Computed values

According to HSE06, CdAg$_2$SiS$_4$ (space group I$\bar{4}$2m, No. 121) has a calculated direct gap E$_g$^dir of 2.29 eV and a calculated band gap in the presence of spin-orbit coupling of 2.15 eV. In experiments on CdAg2SiS4 (Pmn21), the band gap is 2.56 eV (powder, diffuse reflectance).

According to r²SCANh, RbAuTe (space group Pmma) has a calculated direct gap E$_g$^dir of 1.71 eV, a calculated band gap in the presence of spin-orbit coupling of 1.58 eV, a ρ$_{calc}$ of 6.12 g/cm3 and a decomposition energy (negative if stable) of -67 meV atom⁻¹.

According to HSE06, In$_2$ZnGeN$_4$ (space group I$\bar{4}$2m, No. 121) has a calculated direct gap E$_g$^dir of 1.54 eV and a calculated band gap in the presence of spin-orbit coupling of 1.53 eV.

According to HSE06, La2MgPdO6 (space group P21/c) has a calculated direct gap E$_g$^dir of 3.47 eV.

According to HSE06, CoSnF6 (space group R-3) has a calculated direct gap E$_g$^dir of 4.09 eV and a calculated band gap in the presence of spin-orbit coupling of 4.07 eV.

At the HSE06 level, CsDyZnSe3 (space group Cmcm) (remark: 4f levels left out) shows a calculated direct gap E$_g$^dir of 3.09 eV and a calculated band gap in the presence of spin-orbit coupling of 2.90 eV.

At the HSE06 level, MgSrBaTeO$_6$ (space group F$\bar{4}$3m, No. 216) shows a calculated direct gap E$_g$^dir of 4.34 eV, a calculated band gap in the presence of spin-orbit coupling of 4.34 eV, a ρ$_{calc}$ of 6.08 g/cm3 and a decomposition energy (negative if stable) of 10 meV atom⁻¹.

At the HSE06 level, ThGeO$_4$ (space group I4$_1$/a, No. 88) shows a calculated direct gap E$_g$^dir of 6.08 eV and a calculated band gap in the presence of spin-orbit coupling of 6.03 eV.

At the HSE06+D3 level, TaCsB$_2$O$_6$ (space group Pmn2$_1$, No. 31) shows a calculated direct gap E$_g$^dir of 5.33 eV, a calculated band gap in the presence of spin-orbit coupling of 5.01 eV, a ρ$_{calc}$ of 5.01 g/cm3 and a decomposition energy (negative if stable) of -5 meV atom⁻¹.

At the HSE06 level, YP$_5$ (space group P2$_1$/m, No. 11) shows a calculated direct gap E$_g$^dir of 1.37 eV and a calculated band gap in the presence of spin-orbit coupling of 0.70 eV.

According to HSE06, Bi$_4$O$_4$Se$_3$ (space group Amm2, No. 38) has a calculated direct gap E$_g$^dir of 1.63 eV.

According to HSE06, Ca4Bi2O (space group I4/mmm) has a calculated direct gap E$_g$^dir of 1.74 eV.